Simulation summary

Q: What does optPBE-vdW give for HfVBr6 in P-31m?
A: The maximum site-projected spin moment is 2.440 μ_B.

Q: What does DFT (PBEsol) give for IrIn6 in P4/mmm (-1% biaxial strain parallel to (001))?
A: The lowest optical-branch frequency at the BZ center (negative for an imaginary mode) is 25.99 1/cm.

Q: What does HSE06 hybrid DFT give for GeSi2 in I-4m2?
A: The calculated band-gap energy is 1.1 eV.

Q: What does PET-MAD-S 1.6 (machine-learned potential) give for Cs2AuH in R-3m?
A: The volume per atom is 39 Å^3/atom.

Q: What does DFT-LDA give for RbIO3 in R3m?
A: The volume per atom is 16 Å^3/atom.
In experiments on RbIO3 (Pm-3m), the volume is 18.47 Å³/atom (diffraction).

Task: estimate the DFT (PBEsol) result for SnGeSi2O8 in Cmmm.
Answer: E_form -2.2 eV atom⁻¹

Task: estimate the vdW-DF result for LaRh2B2C in I4/mmm.
Answer: mean density of states in a window of roughly ±0.2 eV centred on EF 0.355 states/eV per atom

Q: What does r2SCAN meta-GGA give for Sc2ZrGa in Pmm2?
A: The E_form is -0.3 eV atom⁻¹.

Q: What does r2SCAN meta-GGA give for SrMgInAl2 in Imm2?
A: The volume per atom is 25 Å^3/atom.

Q: What does r2SCAN meta-GGA give for Hf4GeSi in I422?
A: The mean density of states in a window of roughly ±0.4 eV centred on EF is 0.412 states/eV per atom.

Q: What does rMS-RPBEl give for HfZr2Cu in P4/mmm ((001) biaxial strain, ε∥ = +1.6%, ε⊥ = 0)?
A: The mean density of states in a window of roughly ±0.2 eV centred on EF is 0.898 states/eV per atom, the average vF is 2.748 10⁵ m/s, the strain energy is 6.622 meV per atom and the direction-averaged in-plane stress σip (positive for tension) is 3.687 GPa.

Q: What does r2SCAN meta-GGA give for CsCu2Cl2I in P21/m?
A: The ε(0) is 6.

Q: What does GFN1-xTB (tight binding) give for CSi2 in I-4m2?
A: The volume per atom is 14 Å^3/atom.

Task: estimate the HSE03 result for Ca2Sn2SiP in P4mm (in the Ca2Sn2AsP lattice).
Answer: mean density of states in a window of roughly ±0.2 eV centred on EF 0.345 states/eV per atom

Task: estimate the r2SCAN+D3(BJ) result for SbF3 in Ama2 (at 2 gigapascals).
Answer: volume per atom 15 Å^3/atom
In experiments on SbF3 (Ama2) at ambient pressure, the volume is 16.76 Å³/atom (diffraction).

Q: What does MACE-MPA-0 (machine-learned potential) give for Ba2ZnO2Cl2 in C2/m?
A: The volume per atom is 24 Å^3/atom.